Simulation summary

tetragonal InCu2Y2 (P4/mbm) was studied in DFT (r2SCAN), where its heat of formation equals -0.43 eV per atom.

Within hybrid DFT (HSE06), Ba2YInSe5 (Cmc21) is found to have a min[E_CB2(k) − E_CB1(k)] for k near the CBM (HSE06, up to 5 eV) of 0.54 eV.

Ti4CN3 (R-3m) was studied in r²SCAN, for the best-conducting or the mean polarisation (remark: above a zero of ε1 at 2.12 eV that is too damped to count), where its lowest plasmon energy ħω_p (highest-conductivity or averaged polarization) equals 12.52 eV.

Within G0W0@r²SCAN, hexagonal Sc4ZnN3 (P63/mmc) is found to have a G0W0 electron lifetime at 2 eV of 4.3 fs, a λ_IMFP of electrons at an energy of 2 eV (G0W0) of 1.2 nm and a λ_IMFP of electrons at an energy of 5 eV (G0W0) of 0.3 nm.

PrRe2Si2 (Imma) was studied in isotropic Eliashberg theory in r²SCAN, where its Tc (iso. Eliashberg, r2SCAN) equals 0.0 K.

orthorhombic ordered Sr0.25Ca0.75Si (Pmm2) was studied in DFT (r2SCAN), where its heat of formation equals -0.58 eV per atom.

β-GaNaO2 was studied in r²SCAN+rVV10, where its r2SCAN-BTE phonon thermal conductivity at room temperature, maximised over all directions equals 10.89 W/(m K).

cubic TaAg3S4 (P-43m) (temperature: 600, carriers: electrons, doping: 19) was studied in r²SCAN's bands with HSE06's correction to the gap (with spin-orbit coupling), where its theoretical band-gap energy (incl. SOC) equals 2.69 eV.

MgZn3O4 (P3m1) was studied in hybrid DFT (HSE06), where its theoretical smallest valence-to-conduction band separation at the same k-point equals 2.94 eV. In the lab, Mg0.25Zn0.75O (alloy, wurtzite, P63mc) shows a band gap of 3.8 eV (film, 300 K, optical absorption).

orthorhombic SnZrSe4 (Imm2) was studied in DFT (r2SCAN), where its mass density equals 5.24 g/cm³, its formation energy ΔEcp relative to the most competing phases equals 56 meV atom⁻¹ and its cohesive energy Ec equals 4.12 eV per atom.

AlSiCN (P3m1) was studied in r²SCAN, from the elastic constants, where its polycrystalline longitudinal sound velocity equals 11.49 km s⁻¹, its shear-wave speed in the polycrystal equals 6.99 km s⁻¹ and its elastic Debye temperature equals 1050 K.

Within HSE06, on the structure from r²SCAN+U, of the electrons alone, at long wavelengths, orthorhombic V4MgO10 (Amm2) is found to have a refractive index of 1.901 and a birefringence magnitude of 0.270.

Within DFT (r2SCAN), orthorhombic Mg2GeO4 (Imma) is found to have a mass density of 4.29 g/cm³, a formation energy ΔEcp relative to the most competing phases of 7 meV atom⁻¹ and a cohesive energy Ec of 5.23 eV per atom. Experimentally, Mg2GeO4 (olivine, Pnma) has a density of 4.029 g/cm³ (single crystal, 298 K).

Within HSE06 with spin-orbit coupling, chalcopyrite MgGeAs2 is found to have an n-region electron density-of-states mass mde of 0.18 mₑ and a theoretical minimum direct gap minus fundamental gap of 0.00 eV.

Within r²SCAN+rVV10, rhombohedral InSiS3 (R-3) is found to have a net magnetization of 0.00 μB per atom.

monoclinic Mg2TeO5 (C2/c) was studied in r²SCAN with the gap of HSE06, with independent particles, where its highest principal refractive index n_max (λ → ∞) equals 1.82 and its WDD single-effective-oscillator energy Eo equals 10.8 eV.